1. Cu$_{2}$BeSnS$_{4}$ (space group I$\bar{4}$2m): DFT-HSE06 calculated E$_{gap}$ 1.17 eV
2. AlCl3 (space group Cmcm): DD-RSH-CAM calculated E$_{gap}$ 6.31 eV
3. CuCd24Be7Se32 (space group P-43m): r²SCAN+rVV10 calculated E$_{gap}$ 0.00 eV
4. YPO4 (space group P21/c): DFT-HSE06 calculated E$_{gap}$ 7.62 eV [measured: YPO4 (I41/amd): band gap = 8.1 eV]
5. KNdO$_{2}$ (space group R$\bar{3}$m): DFT-r2SCAN (remark: 4f levels left out) calculated E$_{gap}$ 4.15 eV
6. Sr2SnSe4 (space group Ama2): DFT-HSE06 calculated E$_{gap}$ 2.88 eV
7. PbSn$_{4}$Te$_{5}$ (space group R$\bar{3}$m): DFT-HSE06 calculated E$_{gap}$ 0.36 eV
8. CuGa$_{3}$P$_{2}$Se$_{2}$ (space group P$\bar{4}$m2): DFT-r2SCAN calculated E$_{gap}$ 0.82 eV
9. ScSb$_{3}$Te$_{6}$ (space group R$\bar{3}$m): evGW0 calculated E$_{gap}$ 1.22 eV
10. ferroelectric orthorhombic HfO$_{2}$: DFT-HSE06 calculated E$_{gap}$ 6.08 eV [measured: HfO2 (phase not stated): band gap = 5.68 eV]
11. Mn$_{2}$Sc$_{2}$O$_{7}$ (space group Fd$\bar{3}$m): DFT-HSE06 calculated E$_{gap}$ 3.01 eV
12. SrZrO$_{3}$ (space group R3m): DD-RSH-CAM with spin-orbit coupling calculated E$_{gap}$ 6.25 eV
13. NaAgCl$_{4}$ (space group P2$_{1}$/c): DFT-HSE06 calculated E$_{gap}$ 1.89 eV
14. BaCu2GeSe4 (space group P3121): DFT-r2SCAN calculated E$_{gap}$ 0.82 eV [measured: band gap = 1.88 eV (powder)]
15. Ba(ClO$_{3}$)$_{2}$·H$_{2}$O (space group C2/c): DFT-HSE06 calculated E$_{gap}$ 7.07 eV
16. GeSiON2 (space group Cm): DFT-HSE06 calculated E$_{gap}$ 5.26 eV